DFT results

formula; space group; system; functional; remark; theoretical band gap [eV]; lab value
W4Si3Ge5; Imm2; at 15 GPa; BEEF-vdW; -; 0.00; -
Al2BSb3; I-4m2; -; DFT (PBEsol); doubtful: the gap is so narrow that the bands may be crossed or inverted; 0.07; -
intermetallic V3CrRu4; Im-3m; -; WC; -; 0.00; -
francium zinc fluoride Fr2ZnF5; P4/mmm; +2% [110] uniaxial strain, lateral dimensions fixed; HSE06 hybrid DFT; -; 0.00; -
yttrium molybdenum carbide YMoC2; P6_3/mmc; -; HSE06 hybrid DFT; -; 0.00; -
terbium copper phosphide TbCuP2; I-4m2; -; DFT (PBEsol); -; 0.00; -
SrGeF6; Fm-3m; +1.2% (111) biaxial strain; rev-vdW-DF2; -; 5.79; -
aluminum nitride AlN; P4_2/mnm; -; HSE06 hybrid DFT; -; 5.22; AlN (2H, P63mc): band gap 6.2 eV (direct)
zinc titanium oxide Zn2TiO4; C2/m; -; AM05; -; 2.26; Zn2TiO4 (cubic inverse spinel, Fd-3m): optical gap 3.44 eV (direct Tauc plot, phase assigned within multiphase powder, diffuse reflectance Tauc plot)
barium radium lead fluoride BaRaPb2F8; P4/mmm; -; r2SCAN meta-GGA; -; 4.32; -
L21 MgNi2Sb; -; -; HSE06 hybrid DFT; -; 0.00; -
PdNiSn4; P4/mmm; at 2 GPa; HSE06 hybrid DFT; -; 0.00; -
3R-NbS2; R3m; -1% (0001) biaxial strain; HSE06+D3(BJ); -; 0.00; unstrained NbS2 (P63/mmc): band gap 0 eV (a metal, no gap)
beryllium gallium aluminum selenide BeGaAlSe4; I-4; -; DD-r2SCANH; -; 3.25; -
LaFBr2; P6_3/mmc; +1.5% uniaxial strain parallel to [11-20]; DSH; doubtful: the result may owe much to the strain of another method's geometry; 6.47; -
ZrGeSb; P4/nmm; +2% [001] uniaxial strain, lateral dimensions fixed; HSE06 hybrid DFT; -; 0.00; -
yttrium gallium oxide Y3GaO; Pm-3m; -; DFT (PBEsol); -; 0.00; -
titanium iron phosphide Ti2Fe3P2; R3m; in the Ti2Ru3P2 lattice; HSE06 hybrid DFT; -; 1.49; -
ordered Hf0.5Zr0.5STe; P-3m1; +1.5% (0001) biaxial strain; LDA (VWN); -; 0.00; -
silver mercury gallium oxide AgHg2GaO4; I-42m; -; HISS; doubtful; 1.02; -
KSbS2; C2/c; +0.75% uniaxial strain parallel to [010]; B1WC; -; 2.41; unstrained KSbS2 (C2/c): band gap 1.67 eV (polycrystal, 300 K, database entry flagged as not calculated)
SrAgSCl; P4/nmm; -1.2% uniaxial strain parallel to [001]; HSE06 hybrid DFT; -; 2.12; -
chalcopyrite-type CuPN2; -; -3.6% uniaxial strain parallel to [001]; HISS; -; 3.95; -
Ag2TlBiI4Br2; P1; -; DD-PBE0; -; 3.23; -